DFT results

In experiments on ZrZn2 (Fd-3m), the volume is 16.86 Å³/atom (diffraction). r²SCAN+SOC gives C15 ZrZn2 (Fd-3m) an atomic volume of 16.5 Å^3/atom. MACE-MPA-0+D3(BJ) (machine-learned potential) predicts that Sr2HfTiO6 (I4/m) has an atomic volume of 12.8 Å^3/atom. DFT (PBE) gives PbNbCSn (P3m1) (at p = 1 GPa) (remark: doubtful) an atomic volume of 21.5 Å^3/atom. AM05 gives InAlBN3 (P3m1) an atomic volume of 10.5 Å^3/atom. Experimentally, unstrained ZrGeO4 (I41/a) has a volume of 10.41 Å³/atom (diffraction). rigid-ion Morse (force field) gives scheelite-type zirconium germanate (-1.2% isotropic strain within the (110) plane) an atomic volume of 10.4 Å^3/atom. DFT-LDA predicts that Cr4OS3Br4 (Pmm2) has an atomic volume of 20.0 Å^3/atom. rev-vdW-DF2 gives ZnPtAgGa (F-43m) an atomic volume of 15.6 Å^3/atom. DFT (PBE) predicts that TiCoNiSi6 (P3m1) (at p = 2.5 GPa) has an atomic volume of 14.0 Å^3/atom. optB88-vdW gives CuPt-ordered In0.5Ga0.5Sb (R3m) an atomic volume of 33.7 Å^3/atom. As measured, unstrained PbTiO3 (P4mm) has a volume of 12.68 Å³/atom (298 K, diffraction). PET-OMat-S (machine-learned potential) predicts that tetragonal perovskite lead titanate (-1% isotropic strain within the (001) plane) (remark: doubtful: it relaxed to a cell whose proportions differ from the given one's by over 8%) has an atomic volume of 14.0 Å^3/atom. DFT (PBEsol) gives Sr2ZrTiO6 (Pmm2) (at p = 6 GPa) an atomic volume of 12.7 Å^3/atom. DFT (PBEsol) gives Cs2PbO3 (Cmcm) an atomic volume of 22.1 Å^3/atom. GFN1-xTB (tight binding) gives Ga3PAs2 (P3m1) (-3% uniaxial strain along [1-100]) an atomic volume of 23.1 Å^3/atom. PBE+D3(BJ) gives TaWS2Se2 (P3m1) an atomic volume of 19.3 Å^3/atom. As measured, unstrained SrRuO3 (Pnma) has a volume of 12.08 Å³/atom (diffraction). DFT (PBE) predicts that tetragonal perovskite SRO (I4/mcm) (-1% isotropic strain within the (001) plane) has an atomic volume of 12.2 Å^3/atom. DFT (PBEsol) gives ordered AlP0.5Sb0.5 (R3m) an atomic volume of 24.6 Å^3/atom. PBE+D3(BJ) gives In3GaSe4 (P3m1) (-0.5% biaxial strain in the (11-20) plane) an atomic volume of 28.0 Å^3/atom. DFT (PBEsol) gives tetragonal Nb4N3 an atomic volume of 11.6 Å^3/atom. SevenNet-l3i5 (machine-learned potential) predicts that PbZnSSe (R3m) (remark: doubtful: it relaxed to a cell whose proportions differ from the given one's by over 8%) has an atomic volume of 25.6 Å^3/atom. MACE-MPA-0 (machine-learned potential) gives Fe3RhCo2 (Pmma) an atomic volume of 12.4 Å^3/atom. GFN1-xTB (tight binding) predicts that SiGe (P63mc) has an atomic volume of 23.1 Å^3/atom. DFT-LDA gives Pb2Si6C7Ge (P3m1) (-3.6% isotropic strain within the (0001) plane) an atomic volume of 12.2 Å^3/atom. PET-MAD-S 1.6 (machine-learned potential) gives Ba2HfZrO6 (P4/mmm) an atomic volume of 14.7 Å^3/atom. DFT (PBEsol) gives Mn2SeSO8 (Amm2) (ferromagnetic (100) planes stacked antiferromagnetically) an atomic volume of 12.5 Å^3/atom.